First-principles data

r²SCAN run on LaMg4Ni2 [P42/mnm] finished: shear modulus = 22 GPa, elastic modulus = 59 GPa
r²SCAN run on ZrTe₄ [P4/mcc] finished: shear modulus = 23 GPa, elastic modulus = 54 GPa
r²SCAN run on double perovskite Sr₂EuSbO₆ finished: shear modulus = 65 GPa, elastic modulus = 169 GPa
r²SCAN+U+rVV10 run on rhombohedral bismuth telluride finished: shear modulus = 18 GPa, elastic modulus = 45 GPa [experimental value: shear modulus 18 GPa (polycrystal, 300 K, resonant ultrasound), Young's modulus 47 GPa (polycrystal, 300 K, resonant ultrasound)]
r²SCAN run on ScRuAl [Cmcm] finished: shear modulus = 56 GPa, elastic modulus = 147 GPa
r²SCAN+rVV10 run on Ag₈Sn₃VTe₄S₈ [Fmm2] finished: shear modulus = 11 GPa, elastic modulus = 30 GPa
r²SCAN+U run on MgFe(CO3)2 [R-3] finished: shear modulus = 54 GPa, elastic modulus = 142 GPa
r²SCAN run on Zn8TeSe7 [F-43m] finished: shear modulus = 29 GPa, elastic modulus = 76 GPa
r²SCAN run on FeNi₄Pt₄ [I4/mmm] finished: shear modulus = 103 GPa, elastic modulus = 268 GPa
r²SCAN+rVV10 run on Ti3P-type Nb3Si [P42/n] finished: shear modulus = 79 GPa, elastic modulus = 209 GPa
r²SCAN run on Ba₂PaP₃ [C2/m] finished: shear modulus = 32 GPa, elastic modulus = 82 GPa
r²SCAN run on InGaTe [P3m1] finished: shear modulus = 19 GPa, elastic modulus = 48 GPa
r²SCAN run on InAlS3 [P61] finished: shear modulus = 19 GPa, elastic modulus = 47 GPa
r²SCAN+rVV10 run on Y₃Cu₁₁ [Immm] finished: shear modulus = 37 GPa, elastic modulus = 100 GPa
r²SCAN run on V₂Ru₃In [P4/mmm] finished: shear modulus = 91 GPa, elastic modulus = 239 GPa
r²SCAN+rVV10 run on CuMg₂AlTe₄ [I-42m] finished: shear modulus = 18 GPa, elastic modulus = 47 GPa